At the r²SCAN+U level, spinel ZnMn<sub>2</sub>O<sub>4</sub> (remark: in its own antiferromagnetic order) shows a net magnetic moment of 0.00 μB per atom.
At the vdW-DF-cx level, rock-salt LaS shows a TO phonon at Γ of 270 cm⁻¹.
According to PBE0, fluorite ThO<sub>2</sub> has a calculated least direct gap of 6.98 eV. As measured, it has a band gap of 5.75 eV.
According to optB88-vdW, pyrite-type SiAs<sub>2</sub> in Pa-3 has a lattice constant a of 6.127 Å. In the lab, it shows a = 6.023 Å (diffraction).
According to r²SCAN+D3, Ca1 Nb2 O6 in Pbcn has a formation energy of -3.14 eV per atom. Experiment gives it a formation enthalpy of -2664 kJ/mol, or -3.068 eV/atom (powder, 298.15 K).
According to vdW-DF3-opt2, fluorite-type LaH2 in Fm-3m has a volume of 14.8 Å³ per atom. Experimentally, it has a volume of 15.17 Å³/atom (diffraction).
At the rVV10 level, Cl1 O1 Ti1 in Pmmn shows a bulk modulus of 46 GPa. Experimentally, it has a bulk modulus of 31 GPa (orthorhombic layered oxyhalide, ambient-pressure phase, 300 K, synchrotron x-ray powder diffraction).
According to G0W0@r²SCAN, Ag2 K1 S3 Sb1 in P-1 (r²SCAN-relaxed geometry) has a calculated least direct gap of 2.83 eV.
According to rev-vdW-DF2, stannite Cu<sub>2</sub>ZnSnSe<sub>4</sub> has a lattice constant a of 5.727 Å and a lattice constant c of 11.465 Å. As measured, Cu2ZnSnSe4 (I-42m) has a = 5.681, c = 11.34 Å (stannite, 300 K).
According to revPBE+D3, covellite CuS in P6<sub>3</sub>/mmc has a net magnetic moment of 0.00 μB per atom.
According to HSEsol, galena (PbS) in Fm-3m has an elastic constant C33 of 155 GPa, an elastic constant C44 of 21.8 GPa and an elastic constant C66 of 21.8 GPa. As measured, it has a C44 of 24.8 GPa (cubic).
At the PBE+U level, Fe1 O3 Si1 in Pbca shows a spin moment of Fe of 3.47 μB.
At the HSE06 hybrid DFT level, Ba4 Cl2 Ge3 S9 in P6<sub>3</sub> shows a volume of 28.8 Å³ per atom. When it is measured, the volume is 27.96 Å³/atom (293 K, diffraction).
At the rVV10 level, zinc-blende CdS in F-43m shows a formation energy of -0.66 eV per atom. Experimentally, it has a formation enthalpy of -147.6 kJ/mol (powder, 298 K, oxide melt drop solution calorimetry).
At the r²SCANh level, rutile-type MgH<sub>2</sub> shows a calculated band gap of 5.03 eV.
According to PBE+D3, zircon TbVO<sub>4</sub> has an isotropic shear modulus of 49.4 GPa, an isotropic Young's modulus of 132 GPa, an isotropic Poisson's ratio of 0.337, an elastic constant C11 of 247 GPa, an elastic constant C12 of 46.9 GPa and an elastic constant C13 of 84.5 GPa. As measured, TbVO4 (I41/amd) has a C11 of 240 GPa and a C12 of 55 GPa.
According to DFT-LDA, spinel CdIn<sub>2</sub>O<sub>4</sub> in Fd-3m has a formation energy of -1.71 eV per atom.
At the HSEsol level, pyrite-type NiS<sub>2</sub> shows a volume of 15.1 Å³ per atom. In experiments on NiS2 (Pa-3), the volume is 15.24 Å³/atom (135 K, diffraction).
At the PBE0 level, rock-salt TmTe in Fm-3m (4f electrons treated as valence) (remark: in its own antiferromagnetic order) shows a net magnetic moment of 0.00 μB per atom.
At the SCAN level, monoclinic CuO in C2/c (remark: without LO-TO splitting) shows a highest zone-center phonon frequency of 646 cm⁻¹. When it is measured, the highest zone-centre phonon is 633.5 cm⁻¹ (monoclinic tenorite, powder, in situ Raman).
At the HSE06, corrected for spin-orbit coupling level, CsSbS2 in P21/c shows a calculated least direct gap of 2.75 eV.
According to LAK, Cu3Au-type PdCu<sub>3</sub> has a lattice constant a of 3.769 Å. In the lab, it shows a = 3.65 Å (L1_2).
According to rVV10, K2Cd(CN)4 in Fd-3m has a lattice constant a of 12.800 Å. As measured, it has a = 12.866 Å (cubic).
At the HSEsol level, α-KHF<sub>2</sub> shows a volume of 13.2 Å³ per atom. When KHF2 (I4/mcm) is measured, the volume is 13.68 Å³/atom (diffraction).
According to r2SCAN meta-GGA, lacunar spinel AlV<sub>4</sub>S<sub>8</sub> in F-43m has a volume of 17.6 Å³ per atom.
According to HISS, Sr-åkermanite (Sr2MgSi2O7) in P-421m (on the r2SCAN structure) has a calculated least direct gap of 7.56 eV.
At the optB88-vdW level, CeCu2Si2 in I4/mmm shows a bulk modulus of 110 GPa. As measured, it has a bulk modulus of 112 GPa (powder, synchrotron X-ray equation of state in a diamond-anvil cell).
According to BLYP, Ir1 Se2 in Pnma has a calculated band gap of 0.00 eV. When Ir1 Se2 (Pnma) is measured, the optical gap is 1.0 eV (298 K, approximate).
According to r2SCAN meta-GGA, MgCu2 in Fd-3m has a lattice constant a of 6.957 Å. When it is measured, a = 7.05 Å (cubic Laves, MgCu2 type).
At the PBE+D3 level, rock-salt AgCl in Fm-3m shows a static dielectric constant of 11.9. Measurements on it find a static permittivity of 12.3 (cerargyrite).
According to HSE06+D3, rock-salt ThN has a lattice constant a of 5.093 Å. Experimentally, it has a = 5.159 Å (fcc).
According to HSE06 hybrid DFT, orthorhombic NdGaO<sub>3</sub> (remark: the highest of several in any direction) has a LO phonon at Γ of 651 cm⁻¹.